[OFR2] LuFeSi in Pnma, on the lattice of ScFeSi: DOS near EF (about ±0.4 eV) = 0.922 states/eV per atom
[hybrid DFT (HSE06)] GdCuAl4Ge2 in R-3m: magnetization M = 0.89 μB per atom
[DFT (r2SCAN)] Cu2NbVO6 in R3, -4.5% uniaxial strain along [0001]: mean lateral strain ε_lat = 1.037 %
[DFT (PBEsol)] CrAg5 in Cmmm, spins 120° spiral: DOS near EF (about ±0.4 eV) = 0.348 states/eV per atom, highest spin magnetic moment among all atomic sites = 3.714 μB, total energy with respect to the solution started from parallel spins = -3.807 meV per Cr atom
[mBJ] CuBS2 in P21, -0.75% uniaxial strain along [001] (remark: doubtful): me* = 1.87 m_0
[rMS-RPBEl] NbCrN in P4/nmm: volume = 11.1 Å³ per atom [experiment: volume 11.36 Å³/atom (diffraction)]
[PET-OMat-S (machine-learned potential)] NbW2Al in I41/amd: maximum zone-centre phonon frequency ω_max of the modelled cell = 300.1 cm^-1, energy relative to the ordered I4/mmm structure = -24.53 meV atom⁻¹
[HSE06+BSE] cubic CaF2, +1% uniaxial strain along [111], other dimensions held: binding energy of the lowest zero-momentum exciton = 1.337 eV, first bright exciton energy EX = 8.196 eV, n(589 nm) with excitonic effects = 1.569 [experiment: unstrained CaF2 (Fm-3m): exciton binding energy 1 eV (single crystal, from exciton peak to conduction band bottom, spectra accuracy about 0.6 eV, X-ray emission/quantum yield spectra); unstrained CaF2 (fluorspar, Fm-3m): refractive index 1.434 (at 589 nm)]